{"formula": "F5OSrTa", "sg": "Pmmn, No. 59", "xc": "DD-RSH-CAM with spin-orbit coupling", "theoretical band gap Eg [eV]": 8.56}
{"formula": "Cr7O12Rb3", "sg": "C2/m, No. 12", "xc": "HSE06", "theoretical band gap Eg [eV]": 3.62}
{"formula": "2H-tantalum(IV) telluride", "xc": "HSE06", "theoretical band gap Eg [eV]": 0.33, "experiment": "TaTe2 (C2/m): band gap 0 eV (metallic, no gap)"}
{"formula": "AlInO3", "sg": "R32, No. 155", "xc": "G0W0 with spin-orbit coupling", "theoretical band gap Eg [eV]": 4.99}
{"formula": "TiTa3Si2", "sg": "P21/m", "xc": "r²SCAN", "theoretical band gap Eg [eV]": 0.00}
{"formula": "Ca2Na3O6Sb", "sg": "Fddd, No. 70", "xc": "r²SCAN", "theoretical band gap Eg [eV]": 3.52}
{"formula": "Al3CaLuO7", "sg": "P-1, No. 2", "xc": "HSE06", "theoretical band gap Eg [eV]": 5.81}
{"formula": "H2S3Si2", "sg": "P-421c, No. 114", "xc": "HSE06+D3", "theoretical band gap Eg [eV]": 4.20}
{"formula": "B2Cd5F4O6", "sg": "P21/c, No. 14", "xc": "HSE06", "theoretical band gap Eg [eV]": 3.54}
{"formula": "AlO(OH) (aluminium oxide hydroxide)", "sg": "Pnma, No. 62", "xc": "HSE06", "theoretical band gap Eg [eV]": 7.36}
{"formula": "Nd2Ge2O7", "sg": "Fd-3m", "xc": "HSE06", "remark": "4f levels left out", "theoretical band gap Eg [eV]": 4.32}
{"formula": "ordered RbNa0.25Li0.75O", "sg": "Cm, No. 8", "xc": "DD-r2SCANH with spin-orbit coupling", "theoretical band gap Eg [eV]": 5.31}